Computed values

We ran GGA-PBE on a neutral vacancy on the Rb sublattice (VRb) in CsGa2RbS4 [C2] (32-atom cell) and found that its calculated widest gap near the Fermi level is 3.047 eV and its calculated gap between filled and empty levels is 0.000 eV.
We ran HSE03 on a neutral vacancy on the O sublattice (VO) (3-fold site) in o-hafnia [Pca21] (24-atom cell) and found that its calculated widest gap near the Fermi level is 3.270 eV and its calculated gap between filled and empty levels is 1.933 eV. Measurements on undoped HfO2 (amorphous) find a band gap of 5.7 eV (electron energy loss spectroscopy).
When ordered GaP0.4As0.6 [R3m] is calculated with PBE0+D4, the calculated widest gap near the Fermi level is 2.455 eV and the calculated gap between filled and empty levels is 2.455 eV. Measurements on GaP0.4As0.6 (alloy, F-43m) find a band gap of 1.91 eV (300 K).
When a Ge-for-Sb substitution (GeSb) (site 3 of 3) in BiSb3SeTe5 [Cm] (1 in 9) is calculated with LDA, the calculated widest gap near the Fermi level is 0.202 eV and the calculated gap between filled and empty levels is 0.000 eV.
When Cu4Na2S3 [C2/m] is calculated with r²SCANh, the calculated widest gap near the Fermi level is 0.755 eV and the calculated gap between filled and empty levels is 0.755 eV.
When ordered InP0.5As0.5 [P-4m2] is calculated with r²SCAN, the calculated widest gap near the Fermi level is 0.339 eV and the calculated gap between filled and empty levels is 0.339 eV.
When a N-for-O substitution (NO) (site 2 of 2) in InNaO8Re2 [I-4] (1 in 16) is calculated with revPBE, the calculated widest gap near the Fermi level is 0.704 eV and the calculated gap between filled and empty levels is 0.000 eV.
We ran HSE06@PBE on GeSi3O8 [Immm] and found that its calculated widest gap near the Fermi level is 5.892 eV and its calculated gap between filled and empty levels is 5.892 eV.
We ran GGA-PBEsol on Al substituting for C in K2CaC2O6 [R-3m] (25% Al) (remark: doubtful: the moment doesn't fit the electron count, so bands are partly filled on this k-mesh) and found that its calculated widest gap near the Fermi level is 3.748 eV and its calculated gap between filled and empty levels is 0.000 eV.
When HfO5W [C2] is calculated with LDA, the calculated widest gap near the Fermi level is 2.346 eV and the calculated gap between filled and empty levels is 2.346 eV.
We ran HSE06@PBE on a neutral Se-on-S antisite defect (SeS) in ordered InSe0.75S0.25 [P3m1] (32-atom cell) and found that its calculated widest gap near the Fermi level is 1.167 eV and its calculated gap between filled and empty levels is 1.167 eV.
We ran r²SCAN+rVV10 on a F-for-O substitution (FO) (site 2 of 2) in orthorhombic SZO [Pnma] (8.33% F) and found that its calculated widest gap near the Fermi level is 4.365 eV and its calculated gap between filled and empty levels is 0.000 eV.
When InN8Sc6Y [Cmmm] is calculated with r²SCAN, the calculated widest gap near the Fermi level is 0.832 eV and the calculated gap between filled and empty levels is 0.832 eV.
When SnSi7C8 [Cm] is calculated with HSE06@PBE, the calculated widest gap near the Fermi level is 2.551 eV and the calculated gap between filled and empty levels is 2.551 eV.
When a neutral vacancy on the S sublattice (VS) (site 1 of 6) in CdS6Zn5 [P3m1] (36-atom cell) is calculated with HSE06@PBE, the calculated widest gap near the Fermi level is 2.354 eV and the calculated gap between filled and empty levels is 2.354 eV.
We ran PBE0@PBE on a neutral Zn-on-Mg antisite defect (ZnMg) (site 3 of 3) in Mg5O7Zn2 [P-1] (28-atom cell) and found that its calculated widest gap near the Fermi level is 5.139 eV and its calculated gap between filled and empty levels is 5.139 eV.
We ran GGA-PBE on Cu substituting for Mg (site 2 of 2) in Mg2GeSiO6 [R3] (1 in 8) and found that its calculated widest gap near the Fermi level is 2.881 eV and its calculated gap between filled and empty levels is 0.000 eV.
When a neutral Al-on-Ga antisite defect (AlGa) in AlGa2N4Sc [P-42m] (32-atom cell) is calculated with vdW-DF-cx, the calculated widest gap near the Fermi level is 2.619 eV and the calculated gap between filled and empty levels is 2.619 eV.
We ran HSEsol on a Hg-for-In substitution (HgIn) in a sheet of indium monotelluride (1 in 18) and found that its calculated widest gap near the Fermi level is 1.549 eV, its calculated gap between filled and empty levels is 0.265 eV and its largest spin moment on one atom is 0.067 μB.
We ran PBE+D3(BJ) on antimony selenoiodide [Pnma] and found that its calculated widest gap near the Fermi level is 1.312 eV and its calculated gap between filled and empty levels is 1.312 eV. Experiment gives it an optical gap of 1.66 eV (single crystal, 300 K, optical transmission).
We ran PBE0@PBE on neutral O at an interstitial site (O_{i}) in ordered Cd0.5Zn0.5S [P3m1] (36-atom cell) and found that its calculated widest gap near the Fermi level is 3.381 eV and its calculated gap between filled and empty levels is 3.381 eV.
When a neutral vacancy on the Te sublattice (VTe) (site 2 of 3) in Mg7SeTe6 [R-3m] (42-atom cell) is calculated with GGA-PBE (remark: doubtful), the calculated widest gap near the Fermi level is 0.412 eV.
We ran GGA-PBE on AlGa5N6 [P31m] and found that its calculated widest gap near the Fermi level is 2.091 eV and its calculated gap between filled and empty levels is 2.091 eV.
When C2SiZr [P63mc] is calculated with LDA, the calculated widest gap near the Fermi level is 0.763 eV and the calculated gap between filled and empty levels is 0.763 eV.
When a neutral vacancy on the S sublattice (VS) (next to 2 Mg and 4 Pb) in Mg2Pb2SSe3 [P1] (32-atom cell) is calculated with HSE06@PBE, the calculated widest gap near the Fermi level is 0.925 eV and the calculated gap between filled and empty levels is 0.925 eV.
When AlGa2N3 [P3m1] is calculated with HSE06@PBE, the calculated widest gap near the Fermi level is 3.439 eV and the calculated gap between filled and empty levels is 3.439 eV. In the lab, AlGa2N3 (alloy, P63mc) shows a band gap of 4.09 eV (film, photoluminescence peak).
When Be3Te4Zn [R3m] is calculated with PBE0, the calculated widest gap near the Fermi level is 3.085 eV and the calculated gap between filled and empty levels is 3.085 eV.
When a neutral vacancy on the Ga sublattice (VGa) (next to 2 S and 2 Te) in Ga2STe2 [Cc] (40-atom cell) is calculated with GGA-PBE (remark: doubtful: the moment doesn't fit the electron count, so bands are partly filled on this k-mesh), the calculated widest gap near the Fermi level is 0.504 eV and the calculated gap between filled and empty levels is 0.000 eV.
When CdS3Se3Zn5 [P3m1] is calculated with HSE, the calculated widest gap near the Fermi level is 1.894 eV and the calculated gap between filled and empty levels is 1.894 eV.
When a neutral O vacancy (site 3 of 6) in Hf3ZrO8 [Pmm2] (24-atom cell) is calculated with r²SCAN, the calculated widest gap near the Fermi level is 2.860 eV and the calculated gap between filled and empty levels is 1.427 eV.
We ran GGA-PBEsol on a S-for-I substitution (SI) (site 1 of 3) in ordered AgBr0.25I0.75 [P3m1] (1 in 12) and found that its calculated widest gap near the Fermi level is 0.927 eV and its calculated gap between filled and empty levels is 0.000 eV.
When V substituting for S in thenardite (Na2SO4) [Fddd] (16.7% V) is calculated with GGA-PBE, the calculated widest gap near the Fermi level is 4.080 eV and the calculated gap between filled and empty levels is 0.000 eV.